Calculated properties

Calculations on Be5STe4 [Imm2] with PET-OMAD-S (machine-learned potential) yield a bulk modulus B_0 of 63 GPa. With HSE06, we obtain for B4N2AsP [Pm] (remark: doubtful) a computed E_g^dir of 1.067 eV. With PET-MAD-S 1.6 (machine-learned potential), we obtain for La2AgIn3 [P3m1] (pressure: 6 GPa) a lowest ω_opt(Γ) (< 0 if imaginary) of 79.71 cm⁻¹. Calculations on Au [Fm-3m] (+3% uniaxial strain along [001]) with WC yield an electronic DOS in a window of about ±0.2 eV centered on the Fermi energy of 0.289 states/eV per atom, an average v_F of 13.26 10⁵ m/s, a ħω_p (directional average) of 8.851 eV, an in-plane Drude plasma frequency of 8.850 eV, an unscreened plasma frequency along c of 8.852 eV and a product of resistivity and electron mean free path, averaged over directions of 8.430 10⁻¹⁶ Ω m². Experiment gives unstrained Au (Fm-3m) a plasma energy of 8.6 eV (Drude model) and a plasma energy of 9.06 eV (Drude fit to measured dielectric function). Calculations on Rb4AuI3 [Cmmm] with MACE-MPA-0 (machine-learned potential) yield a G_VRH of 4.60 GPa, a Hill-averaged Young's modulus of 11.88 GPa, a Hill-averaged Poisson ratio of 0.290, a polycrystalline longitudinal sound velocity of 2.006 km/s, a transverse acoustic velocity v_T in polycrystalline form of 1.090 km/s and a Debye temperature Θ_D from the average sound velocity of 98.77 K. With r²SCAN, we obtain for LiZn2GaAl [I-4m2] a lowest ω_opt(Γ) (< 0 if imaginary) of 100.2 cm⁻¹. Calculations on Ba3In2O6 [I4/mmm] ((110) biaxial strain, ε = +2%) with HSE06 yield a computed band gap of 2.03 eV. In experiments on unstrained Ba3In2O6 (tetragonal, I4/mmm), the band gap is 2.8 eV (powder). Calculations on GaPOTeSe2 [P1] with HSE06 yield a conduction-band effective mass of 0.83 m_0. Calculations on SnBr2I2 [C2/c] with SevenNet-0+D3(BJ) (machine-learned potential) yield a bulk modulus B_0 of 9 GPa. With r²SCAN+SOC, we obtain for Au2PdInSb [P3m1] an average volume per atom of 21.6 Å^3/atom. Calculations on RbH [P6_3/mmc] with r²SCAN+D4 yield a highest Γ-point phonon frequency of the simulation cell of 800.3 cm⁻¹. Calculations on Na2MgC2O6 [R-3m] with TPSS yield a conduction-band effective mass of 0.86 m_0.